First-principles data

1. ordered Zr0.5Ti0.5Si2 (Amm2, orthorhombic): DFT (PBE) V/N 15.6 Å³ per atom
2. Ag3O4(010) (P2_1/c, monoclinic), 9.3 Å thick film: DFT (PBE) surface energy γ 0.91 J m⁻²
3. h-BN-type MgO, V(Mg)[0] defect, in the magnesium-rich limit, using a cell of 32 atoms: DFT (PBE) defect formation enthalpy ΔH_f 8.31 eV
4. C5Hf8 (R-3m, rhombohedral): DFT (PBEsol) lattice parameter along the a axis 6.507 Å, lattice parameter c 15.87 Å
5. GaHgO4Sc(11-20) (R3m, rhombohedral), 5.0 Å thick film: DFT (PBE) (remark: doubtful: it includes the strain energy of another functional's geometry) surface energy γ 0.81 J m⁻²
6. hcp Mg: DFT (PBE) V/N 22.9 Å³ per atom; vs lab value: volume = 23.79 Å³/atom (diffraction)
7. InSb: PET-MAD-S 1.6 (machine-learned potential) V/N 35.0 Å³ per atom; vs lab value: volume = 34.12 Å³/atom (diffraction)
8. ordered GaAs0.4Sb0.6 (R3m, rhombohedral): DFT (PBE) V/N 27.5 Å³ per atom